HfWSi2C4 (space group P3m1) (ordered P3m1 structure with 20% unlike-atom pairs) was studied in DFT (PBEsol), where its calculated E_gap equals 0.0 eV.
stishovite (silicon(IV) oxide) (space group P4_2/mnm) was studied in r²SCAN+D3(BJ) (remark: doubtful: it includes the strain energy of another functional's geometry), where its formation energy per atom equals -2.9 eV per atom. In experiments on it, the formation enthalpy is -874.4 kJ/mol (stishovite, 298 K).
Cs3FeO4 (space group I4/mmm) was studied in DFT (PBEsol), where its volume equals 22 Å³ per atom.
Cu2GaInO4 (space group P-3m1) was studied in DFT (PBEsol), where its arithmetic mean of the Voigt and Reuss shear moduli equals 43.60 GPa, its modulus of elasticity (Hill average) equals 118.9 GPa, its elastic constant C11 equals 187.8 GPa, its elastic constant C12 equals 85.86 GPa and its elastic constant C13 equals 110.6 GPa.
D019 MoCo3 (under biaxial strain of +1% in the (0001) plane) was studied in HSE06 hybrid DFT (remark: doubtful: a reported test of magnetic order or of stability may not show what is said of it), where its largest local magnetic moment (spin contribution) equals 1.185 Bohr magnetons.
Within r²SCAN+D3(BJ), bcc argon is found to have a calculated E_gap of 9.6 eV. Experiment gives Ar (solid, Fm-3m) a band gap of 14.17 eV (exciton absorption spectrum).
Within MACE-MPA-0+D3(BJ) (machine-learned potential), CH3Cl3Sn (space group Pnma) (external pressure of 3 GPa) is found to have a volume of 16 Å³ per atom. As measured, CH3Cl3Sn (Pnma) at ambient pressure has a volume of 20.38 Å³/atom (293 K, diffraction).
C2H3P (space group Cmc2_1) was studied in r²SCAN+rVV10, where its volume equals 13 Å³ per atom.
Within r2SCAN meta-GGA, Ba2BiSbO6 (space group R-3) (under biaxial strain of -0.5% in the (0001) plane) is found to have a calculated lowest direct band-gap energy E_dir of 3.293 eV.
Within DFT-LDA, BaSnCl4 (space group P4/mmm) is found to have an average electron effective mass of 0.42 m_e.
Cs3CuGe4 (space group Pmmn) was studied in DFT-LDA, where its volume equals 32 Å³ per atom.
Mn6NiBi2 (space group P-62m) (-3% biaxial strain in the (10-10) plane) was studied in HSE06 hybrid DFT (remark: doubtful), where its spin polarization near the Fermi level equals 13.52 %.